Task: estimate the PET-OMat-S (machine-learned potential) result for LaCo2Ge2 (I4/mmm).
Answer: volume 17.3 Å³ per atom

Task: estimate the r2SCAN result for BaLaSi4 (P6/mmm) (remark: doubtful: it includes the strain energy of another functional's geometry).
Answer: heat of formation -0.50 eV atom⁻¹

Q: What does PBE+D3(BJ) give for a sheet of ZrSeTe (two layers, turned 180°, Se over Te)?
A: The mean density of states in a window of roughly ±0.2 eV centred on E$_F$ is 0.242 states/eV per atom and the binding energy per unit area between the two layers is 0.307 J m⁻².

Q: What does PBE+D3(BJ) give for a 2D form of ordered Zr$_{0.5}$Ti$_{0.5}$Br (parallel-stacked bilayer with Br in the hollow position)?
A: The cell parameter a is 3.339 Å, the mean nearest-neighbour distance is 2.686 Å, the distance between the outermost atomic planes is 15.41 Å and the centre-to-centre interlayer spacing is 9.348 Å.

Q: What does r2SCAN give for CsSnClBr$_2$ (P4/mmm, tetragonal)?
A: The volume is 38.0 Å³ per atom.

Task: estimate the PBE+D3(BJ) result for a 2D form of ordered AlSe$_{0.5}$S$_{0.5}$ (parallel-stacked bilayer with Se in the hollow position).
Answer: cell parameter a 3.637 Å, mean nearest-neighbour distance 2.383 Å, distance between the outermost atomic planes 12.82 Å and centre-to-centre interlayer spacing 8.001 Å

As measured, Co2FeGe (Fm-3m) has a formation enthalpy of -46.39 kJ/mol, or -0.1202 eV/atom (powder, 298 K, high-temperature direct synthesis calorimetry).
Task: estimate the r2SCAN result for Heusler Co$_2$FeGe (Fm$\bar{3}$m, cubic) (remark: doubtful: it includes the strain energy of another functional's geometry).
Answer: heat of formation -0.23 eV atom⁻¹

Task: estimate the PBEsol result for In$_2$AlPSb$_2$ (I$\bar{4}$m2, tetragonal).
Answer: heat of formation -0.11 eV atom⁻¹

Task: estimate the PBE result for CoNiPd (P3m1, trigonal).
Answer: ρ 9.843 g/cm³, mean nearest-neighbour distance 2.508 Å, cell parameter a 2.633 Å, c 6.297 Å and average distance d$_{avg}$ from Pd to the 12 nearest atoms 2.649 Å

Task: estimate the PBE+D3(BJ) result for SrLaGe$_4$ (P6/mmm, hexagonal) (m/n superlattice, m = 1, n = 1) (remark: doubtful: it includes the strain energy of another functional's geometry).
Answer: heat of formation -0.58 eV atom⁻¹

In the lab, HfO2 (phase not stated) shows a density of 10.108 g/cm³ (X-ray diffraction).
Task: estimate the r2SCAN result for rutile hafnia.
Answer: ρ 9.398 g/cm³, mean nearest-neighbour distance 2.078 Å, cell parameter a 4.816 Å, c 3.206 Å and average distance d$_{avg}$ from Hf to the 6 nearest atoms 2.080 Å

Task: estimate the PBE result for Ag$_2$InGaSe$_4$ (I$\bar{4}$, tetragonal) (m/n superlattice, m = 3, n = 3) (remark: doubtful: it includes the strain energy of another functional's geometry).
Answer: heat of formation -0.44 eV atom⁻¹

Task: estimate the HSE06@PBE result for a 2D form of platinum(IV) sulfide.
Answer: theoretical lowest direct bandgap 2.816 eV

Task: estimate the EAM (force field) result for TaWMo$_4$ (Cmme, orthorhombic) (m/n superlattice, m = 2, n = 2).
Answer: B$_0$ 262 GPa

When Li (Fm-3m) is measured, a = 4.4 Å (fcc A1, cold-worked at 78 K) and the density is 0.5445 g/cm³ (ccp, 78 K).
Q: What does PBEsol give for fcc lithium metal?
A: The cell parameter a is 4.311 Å, the ρ is 0.575 g/cm³, the mean nearest-neighbour distance is 3.049 Å and the average distance d$_{avg}$ from Li to the 12 nearest atoms is 3.049 Å.

Q: What does rev-vdW-DF2 give for a sheet of PbSe (two layers, parallel, Pb over Se) (remark: doubtful)?
A: The IP is 6.43 eV.

Q: What does optB88-vdW give for ordered SnS$_{1.5}$Se$_{0.5}$ (P3m1, trigonal)?
A: The heat of formation is -0.40 eV atom⁻¹.

Task: estimate the optB88-vdW result for a sheet of WSeTe (two layers, turned 180°, Te over Se).
Answer: theoretical E$_g$ 0.73 eV

Task: estimate the PBEsol result for KLaTiRuO$_6$ (P4/mmm, tetragonal) (m/n superlattice, m = 2, n = 2).
Answer: volume 11.9 Å³ per atom

Task: estimate the r2SCAN+D3(BJ) result for NbMoS$_4$ (Cm, monoclinic).
Answer: average distance d$_{avg}$ from Nb to the 6 nearest atoms 2.451 Å

Task: estimate the PBEsol result for ordered Cs$_{0.5}$Rb$_{0.5}$O (Pmmm, orthorhombic) (m/n superlattice, m = 2, n = 2).
Answer: hole effective mass (harmonic mean over directions) 2.192 m0

Q: What does HSE06@PBE give for ordered Ge$_{0.5}$Si$_{0.5}$O$_2$ (I4$_1$md, tetragonal)?
A: The theoretical E$_g$ is 4.99 eV.

Q: What does HSE06 give for a 2D form of GeSb$_2$S$_4$?
A: The theoretical lowest direct bandgap is 0.665 eV.

Task: estimate the PBE+D3 result for a 2D slab of Zn₂AsBr (two layers, parallel, Br over As) (remark: doubtful).
Answer: IP 4.09 eV

Q: What does r2SCAN+rVV10 give for a 2D form of indium monotelluride (double layer, interlayer rotation 180°, Te–Te eclipsed across the interface)?
A: The electron affinity (EA) is 3.87 eV.

Task: estimate the PBEsol result for CsSnBrCl$_2$ perovskite (P4/mmm, tetragonal) (remark: doubtful: the gap is so narrow that the bands may be inverted).
Answer: m$_e$* 0.06 m0

Q: What does LDA give for a 2D form of boron antimonide (bilayer, parallel stacking, Sb over B)?
A: The binding energy per unit area between the two layers is 0.433 J m⁻².

Task: estimate the MACE-MPA-0 (machine-learned potential) result for PdAuSn$_4$Bi$_4$ (C2, monoclinic) (m/n superlattice, m = 1, n = 1).
Answer: heat of formation -0.12 eV atom⁻¹

Experiment gives LaAlO3 (R-3c) a band gap of 5.6 eV (single crystal, optical measurement).
Q: What does HSE06@PBE give for cubic LaAlO3 (Pm-3m)?
A: The theoretical E$_g$ is 5.17 eV.

Task: estimate the PBE result for MoWS3Se (P3m1) (2 + 2 superlattice).
Answer: theoretical E$_g$ 0.71 eV

Q: What does PET-OMat-S (machine-learned potential) give for Cd2 Hg2 S1 Se1 Te2 (Pmm2, no. 25) (1 + 1 superlattice)?
A: The B$_0$ is 39 GPa.

Task: estimate the PET-MAD-S 1.6 (machine-learned potential) result for a 2D form of PtSeTe (remark: doubtful: it includes the strain energy of another functional's geometry).
Answer: heat of formation -0.39 eV atom⁻¹